Task: estimate the DFT (PBE) result for MgCdO2 (Cm).
Answer: volume 14.4 Å³/atom

Q: What does DFT (PBEsol) give for SnPbSSe (P3m1, trigonal) (superlattice with a 2 + 2 repeat)?
A: The volume is 26.8 Å³/atom.

Task: estimate the DFT (PBEsol) result for ordered Ti0.5Hf0.5S2 (Cmmm, orthorhombic).
Answer: volume 20.5 Å³/atom

Q: What does MACE-MPA-0 (machine-learned potential) give for AgCu2Sn (Pmm2, orthorhombic)?
A: The volume is 16.2 Å³/atom.

Q: What does DFT (PBEsol) give for Zr3Nb3Hg2 (R-3, rhombohedral) (superlattice with a 2 + 2 repeat)?
A: The volume is 19.4 Å³/atom.

Q: What does DFT (PBE) give for Cs2TlInCl6 (R3m, rhombohedral) (superlattice with a 2 + 2 repeat)?
A: The volume is 35.7 Å³/atom.

Task: estimate the DFT (PBE) result for FeNiSeTe (P-6m2) (4 + 4 superlattice).
Answer: volume 17.4 Å³/atom

Task: estimate the DFT (PBEsol) result for AlInB2N4 (P3m1, trigonal) (superlattice with a 1 + 1 repeat).
Answer: volume 9.2 Å³/atom

Task: estimate the DFT (PBEsol) result for ordered Ta0.5Nb0.5Sb2 (P2/c, monoclinic) (superlattice with a 2 + 2 repeat).
Answer: volume 22.2 Å³/atom

Q: What does PET-OMat-S (machine-learned potential) give for CuPt-ordered GaP0.5As0.5?
A: The volume is 22.3 Å³/atom.

Q: What does DFT (PBEsol) give for BaAl4 (I4/mmm)?
A: The volume is 22.9 Å³/atom.

Task: estimate the PBE+D3(BJ) result for Zn2PBr (P3m1).
Answer: volume 23.4 Å³/atom

Task: estimate the r2SCAN meta-GGA result for Nb6InPt (P-4m2, tetragonal) (superlattice with a 2 + 2 repeat).
Answer: volume 17.9 Å³/atom

Q: What does DFT (PBEsol) give for CdPbHg2Se4 (P3m1, trigonal) (superlattice with a 2 + 2 repeat)?
A: The volume is 31.0 Å³/atom.

Q: What does DFT (PBEsol) give for ordered Sn0.25Si0.25Ge0.5 (P3m1, trigonal)?
A: The volume is 24.9 Å³/atom.

Q: What does Stillinger-Weber (force field) give for CdHg2Zn3Se3S3 (Cm, monoclinic) (superlattice with a 2 + 2 repeat)?
A: The volume is 23.8 Å³/atom.

Task: estimate the DFT (PBEsol) result for SiGe (Pmma) (2 + 2 superlattice).
Answer: volume 21.3 Å³/atom

Q: What does PET-OMat-S (machine-learned potential) give for HfTiZr2N4 (P2/m, monoclinic) (superlattice with a 2 + 2 repeat)?
A: The volume is 11.4 Å³/atom.

Q: What does DFT (PBE) give for rhombohedral BFO (R3c, rhombohedral) (remark: not the ground state)?
A: The volume is 12.5 Å³/atom.
Measurements on BiFeO3 (R3c) find a volume of 12.36 Å³/atom (296 K, diffraction).

Q: What does DFT (PBEsol) give for SnGe3Te2Se2 (R3m) (2 + 2 superlattice)?
A: The volume is 25.2 Å³/atom.

Task: estimate the PET-MAD-S 1.6 (machine-learned potential) result for Ba2Ag2BiAs (P-6m2, hexagonal) (superlattice with a 1 + 1 repeat).
Answer: volume 30.6 Å³/atom

Task: estimate the DFT (PBEsol) result for anti-K2NiF4-type Ca4As2O.
Answer: volume 22.2 Å³/atom

Q: What does PBE+D3(BJ) give for ZrTiSe4 (P-3m1)?
A: The volume is 22.4 Å³/atom.
Experiment gives ZrTiSe4 (P2/m) a volume of 23.13 Å³/atom (diffraction).

Q: What does PET-OMat-S (machine-learned potential) give for diamond cubic elemental silicon?
A: The volume is 20.4 Å³/atom.
In experiments on it, the volume is 20.02 Å³/atom (diffraction).

Q: What does optB88-vdW give for NaAgSe (P4/nmm, tetragonal)?
A: The volume is 22.3 Å³/atom.

Task: estimate the PET-OMAD-S (machine-learned potential) result for LiLaCdSb2 (Pmmm, orthorhombic).
Answer: volume 25.4 Å³/atom

Q: What does PET-OMat-S (machine-learned potential) give for Sn2Pb2Se2TeS (P4/mmm, tetragonal) (superlattice with a 2 + 2 repeat)?
A: The volume is 29.7 Å³/atom.

Task: estimate the PET-OMAD-S (machine-learned potential) result for SnMgSiGeN4 (Pm, monoclinic) (superlattice with a 2 + 2 repeat).
Answer: volume 12.6 Å³/atom

Q: What does DFT (PBE) give for lithium orthothiophosphate (Li3PS4) (I-42m, tetragonal)?
A: The volume is 19.8 Å³/atom.

Q: What does DFT (PBEsol) give for Hf2ZrCBN (Pm) (1 + 1 superlattice)?
A: The volume is 12.5 Å³/atom.

Q: What does PET-OMAD-S (machine-learned potential) give for Na2BiSbS3Se (Pmm2, orthorhombic) (superlattice with a 2 + 2 repeat)?
A: The volume is 23.1 Å³/atom.

Task: estimate the DFT (PBE) result for ordered HgS0.5Se0.5 (P3m1, trigonal).
Answer: volume 29.1 Å³/atom